Computed values

Within r²SCAN, from the optical spectrum, 2H-TaS2 is found to have a plasma frequency ω_p of the free electrons of 3.08 eV. In experiments on TaS2 (P63/mmc), the plasma energy is 2.98 eV (roughly, in the basal plane, from the integrated optical conductivity, on a single crystal).

Within r²SCAN, from the optical spectrum, Ca6Ni2Si [P-3m1, trigonal] is found to have a plasma frequency ω_p of the free electrons of 4.29 eV.

Ca2In [Pnma, orthorhombic] was studied in r²SCAN, from the optical spectrum, where its plasma frequency ω_p of the free electrons equals 1.99 eV.

Within r²SCAN, from the optical spectrum, Sr2Pt [R-3m, rhombohedral] is found to have a plasma frequency ω_p of the free electrons of 2.82 eV.

Sr2Au3Zn [Pmm2] was studied in r²SCAN+rVV10, from the optical spectrum, where its plasma frequency ω_p of the free electrons equals 5.01 eV.

MgHgIn [Imm2, orthorhombic] was studied in r²SCAN, from the optical spectrum, where its plasma frequency ω_p of the free electrons equals 8.31 eV.

Within r²SCAN, from the optical spectrum, LiLu2Ir [Fm-3m, cubic] is found to have a plasma frequency ω_p of the free electrons of 4.37 eV.

Within r²SCAN, from the optical spectrum, Ca3In10Sb2Te [P4/mmm, tetragonal] is found to have a plasma frequency ω_p of the free electrons of 4.38 eV.

Within r²SCAN, from the optical spectrum, CaZnAl [Pnma, orthorhombic] is found to have a plasma frequency ω_p of the free electrons of 3.90 eV.

Sr2CdAl3 [R-3m, rhombohedral] was studied in r²SCAN, from the optical spectrum, where its plasma frequency ω_p of the free electrons equals 5.41 eV.

Within r²SCAN, from the optical spectrum, B19 AuCd [Pmma] (wavelength: 633, thickness: 10) is found to have a plasma frequency ω_p of the free electrons of 8.87 eV.

Within PBE, from the optical spectrum, SrMg2Ag [Cmcm, orthorhombic] (wavelength: 300, thickness: 10) is found to have a plasma frequency ω_p of the free electrons of 4.42 eV.

Within PBEsol, from the optical spectrum, SrSb2Te [P4/mmm, tetragonal] (wavelength: 532, thickness: 10) is found to have a plasma frequency ω_p of the free electrons of 6.76 eV.

Within r²SCAN, from the optical spectrum, Sr2AlSn5 [P4/mmm, tetragonal] is found to have a plasma frequency ω_p of the free electrons of 6.33 eV.

HgTaS2 [Pbcm] (wavelength: 835, thickness: 10) was studied in r²SCAN, from the optical spectrum, where its plasma frequency ω_p of the free electrons equals 3.35 eV.

Within r²SCAN, from the optical spectrum, Au2InAl2 [I4/mmm] is found to have a plasma frequency ω_p of the free electrons of 8.02 eV.

Within r²SCAN, from the optical spectrum, Li2NiSn2 [I41/amd] is found to have a plasma frequency ω_p of the free electrons of 5.47 eV.

Within r²SCAN+rVV10, from the optical spectrum, NaBr2 [I4/mmm] is found to have a plasma frequency ω_p of the free electrons of 4.68 eV.

YAuGa [Pnma, orthorhombic] (wavelength: 633, thickness: 10) was studied in PBE, from the optical spectrum, where its plasma frequency ω_p of the free electrons equals 3.95 eV.

Within PBEsol, from the optical spectrum, LiMg2Ga2 [R-3m, rhombohedral] (wavelength: 250, thickness: 10) is found to have a plasma frequency ω_p of the free electrons of 7.24 eV.

B2 MgAg [Pm-3m] was studied in r²SCAN, from the optical spectrum, where its plasma frequency ω_p of the free electrons equals 8.62 eV.

AgTe2 [P-3m1, trigonal] was studied in r²SCAN+rVV10, from the optical spectrum, where its plasma frequency ω_p of the free electrons equals 4.65 eV.

Sc4Se4S [I4/m, tetragonal] (wavelength: 633, thickness: 200) was studied in PBEsol, from the optical spectrum, where its plasma frequency ω_p of the free electrons equals 3.87 eV.

BaPb2Sb [P4/mmm, tetragonal] was studied in r²SCAN+rVV10, from the optical spectrum, where its plasma frequency ω_p of the free electrons equals 5.78 eV.